tetragonal Au2ZnCl4 (space group #121); PBEsol; volume per atom 26.2 Å^3/atom
monoclinic strontium stannate (SrSnO3) (space group #12); r²SCAN; Sr-site bond length averaged over the 6 nearest neighbours 2.535 angstrom
orthorhombic cobalt arsenide (CoAs) (space group #62); PBEsol; volume per atom 12.8 Å^3/atom [measured: volume = 13.52 Å³/atom (diffraction)]
rhombohedral Ba3Mg3Sb2AsH3 (space group #146); r²SCAN; ε∞ (isotropic average) 7.582; directionally averaged long-wavelength refractive index 2.753; signed birefringence (nε − nω) -0.140
orthorhombic TaTiGe (space group #69); HSE06 (remark: without LO-TO splitting); top zone-centre optical mode 336 cm-1
Mg2ScPb (space group P4/mmm); PET-OMAD-S (machine-learned potential) (remark: without LO-TO splitting); top zone-centre optical mode 241 cm-1
Y2HfAs3 (space group P-3m1); AM05; formation enthalpy -1.37 eV/atom
monoclinic Na2CdSiS3Te (space group #8); HSE06; formation enthalpy -0.88 eV/atom
trigonal Sn5Si2C (space group #156); optB86b-vdW; DOS within ~0.2 eV of EF 0.264 states/eV per atom
GaInAsSb (space group Pmm2); r²SCAN; formation enthalpy -0.28 eV/atom
orthorhombic RbAsH2 (space group #44); PBEsol; calculated density 2.874 g/cm^3; mean nearest-neighbour distance 1.902 angstrom; length of lattice vector a 4.507 angstrom; b-axis lattice constant 5.684 angstrom; unit cell dimension c 7.327 angstrom; Rb-site bond length averaged over the 5 nearest neighbours 3.103 angstrom
Sr3CaLi2 (space group P4/mmm), on the lattice of Sr3CaZn2; LDA; DOS within ~0.2 eV of EF 1.093 states/eV per atom